Computed values

With GGA-PBEsol, we obtain for RbAuO2 [Cmcm] a volume of 21.4 Å^3/atom. As measured, it has a volume of 20.89 Å³/atom (diffraction).
Calculations on PdTe2 [P63/mmc] with PET-MAD-S 1.6 (machine-learned potential) (remark: doubtful: it includes the strain energy of another functional's geometry) yield a formation energy from the elements of -0.16 eV atom⁻¹. Measurements on PdTe2 (P-3m1) find a formation enthalpy of -75.75 kJ/mol (298.15 K, solution calorimetry).
With r²SCAN, we obtain for CoBi2GeO6 [R3] a computed energy band gap of 0.00 eV.
Calculations on B27 TiSi (+2% uniaxial strain along [001], other dimensions held) with GGA-PBEsol yield an electronic DOS in a window of about ±0.2 eV centered on the Fermi energy of 0.322 states/eV per atom, an E(ε) − E(0) of 5.468 meV atom⁻¹ and an applied uniaxial stress (σ > 0 for tension) of 6.101 GPa.
Calculations on HfZr3Se8 [P-4m2] with GGA-PBEsol yield a CBM effective mass of 0.52 m_e.
Calculations on CuAl5 [Pmmn] with LAK yield an electronic DOS in a window of about ±0.4 eV centered on the Fermi energy of 0.360 states/eV per atom.
With LDA, we obtain for GeBiSbTe4 [R3m] (+2% biaxial strain in the (0001) plane, other dimensions held) (remark: doubtful) an electronic DOS in a window of about ±0.2 eV centered on the Fermi energy of 0.184 states/eV per atom.
Calculations on Mn3FeP4 [Pm] (+0.75% biaxial strain in the (010) plane) with GGA-PBE yield an electronic DOS in a window of about ±0.2 eV centered on the Fermi energy of 0.629 states/eV per atom, a spin polarization near the Fermi level of -47.45 %, a largest local magnetic moment (spin contribution) of 1.515 Bohr magnetons, an E(ε) − E(0) of 1.510 meV atom⁻¹ and an avg. in-plane stress (+ = tension) of 2.699 GPa.
With r²SCAN+rVV10, we obtain for CdZnO2 [R3m] (+1% biaxial strain in the (11-20) plane, other dimensions held) a computed energy band gap of 0.26 eV.
With LDA, we obtain for Rh [Fm-3m] an electronic DOS in a window of about ±0.2 eV centered on the Fermi energy of 1.222 states/eV per atom and a mean magnitude of the group velocity on the Fermi surface of 6.410 10⁵ m/s.
With GGA-PBE, we obtain for TaNbN2 [P2/m] an electronic DOS in a window of about ±0.4 eV centered on the Fermi energy of 0.420 states/eV per atom.
Calculations on RuRhAl2 [Fm-3m] with MACE-MPA-0 (machine-learned potential) yield a vL (polycrystal) of 7.079 km/s, an isotropic aggregate VS of 4.183 km/s and a Debye temperature (elastic) of 579.3 K.
With GGA-PBE, we obtain for HfSn3O8 [Pm] a formation energy from the elements of -1.88 eV atom⁻¹.
Calculations on Ag2YTe2F [Cmmm] with PET-MAD-S 1.6 (machine-learned potential) yield a volume of 26.3 Å^3/atom.
With SevenNet-0 (machine-learned potential), we obtain for In3Ga2P5 [R3m] an elastic constant C44 of 24.49 GPa.
With r²SCAN, we obtain for rock-salt ThC [Fm-3m] an electronic DOS in a window of about ±0.2 eV centered on the Fermi energy of 0.394 states/eV per atom, a mean magnitude of the group velocity on the Fermi surface of 4.326 10⁵ m/s, a Voigt–Reuss–Hill shear modulus of 77.36 GPa, a Young's modulus (Voigt–Reuss–Hill average) of 195.6 GPa, an elastic constant C11 of 227.1 GPa and an elastic constant C12 of 93.75 GPa.
With GGA-PBEsol, we obtain for Mg2Co3O5 [I-4m2] a volume of 11.1 Å^3/atom.
With optB88-vdW, we obtain for InAlSb2 [Cm] (-0.75% biaxial strain in the (010) plane) a computed energy band gap of 0.63 eV.
Calculations on Ga2S2Te [I41md] (+3.6% biaxial strain in the (001) plane) with GGA-PBEsol yield a static dielectric constant κ of 9.5.
With GGA-PBE, we obtain for AlP [R-3m] an elastic constant C33 of 172.1 GPa, an elastic constant C44 of 35.60 GPa, a ν_VRH of 0.254, an empirically estimated Vickers hardness of 6.560 GPa, a vL (polycrystal) of 7.668 km/s and an isotropic aggregate VS of 4.402 km/s. In experiments on AlP (zincblende, F-43m), the Knoop hardness is 500 kgf/mm² (300 K).
Calculations on CsLiO [P63/mmc] with LDA yield a hole effective mass mh* harmonically averaged over directions of 0.761 m_e.
Calculations on a freestanding sheet of CaPb3I8 (+1.5% biaxial strain in its plane) with r²SCAN+rVV10 yield a lowest zone-center optical phonon frequency (negative if imaginary) of 24.77 cm-1.
Calculations on MgZnGeSiO6 [R3] with r²SCAN yield a computed smallest direct gap of 4.109 eV.
Calculations on FePtNi2 [Pmma] (+2.4% uniaxial strain along [100]) with GGA-PBE yield a net magnetization of 1.18 μB per atom.
Calculations on Ti2O3 [R-3c] with PET-OMAD-S (machine-learned potential) yield a lowest zone-center optical phonon frequency (negative if imaginary) of 185.9 cm-1.
With LDA, we obtain for Mg2PbAsBr3 [P4/mmm] an electronic DOS in a window of about ±0.2 eV centered on the Fermi energy of 0.138 states/eV per atom.
Calculations on Sr2ZrPbO6 [P4/mmm] (on the lattice of Ba2ZrPbO6) with MACE-MPA-0 (machine-learned potential) yield a Voigt–Reuss–Hill shear modulus of 61.71 GPa, a Young's modulus (Voigt–Reuss–Hill average) of 155.0 GPa, an elastic constant C11 of 186.0 GPa, an elastic constant C12 of 77.48 GPa, an elastic constant C13 of 53.72 GPa and an elastic constant C33 of 209.6 GPa.
With SevenNet-0 (machine-learned potential), we obtain for TiZr2SiO8 [I-4] (remark: without LO-TO splitting) a highest Γ-point phonon frequency of 807 cm-1.
Calculations on Ag4TeO5 [P-1] with SevenNet-0 (machine-learned potential) yield a formation energy from the elements of -0.48 eV atom⁻¹.
Calculations on CrMn3O8 [C2/m] (+0.8% uniaxial strain along [001]) with GGA-PBE yield a volume of 9.5 Å^3/atom.
Calculations on NbMoCN [P3m1] (P3m1 order with 62% unlike pairs) with GGA-PBEsol yield a computed energy band gap of 0.00 eV.
Calculations on CrTaC2 [P4/mmm] with r²SCAN yield a volume of 10.4 Å^3/atom.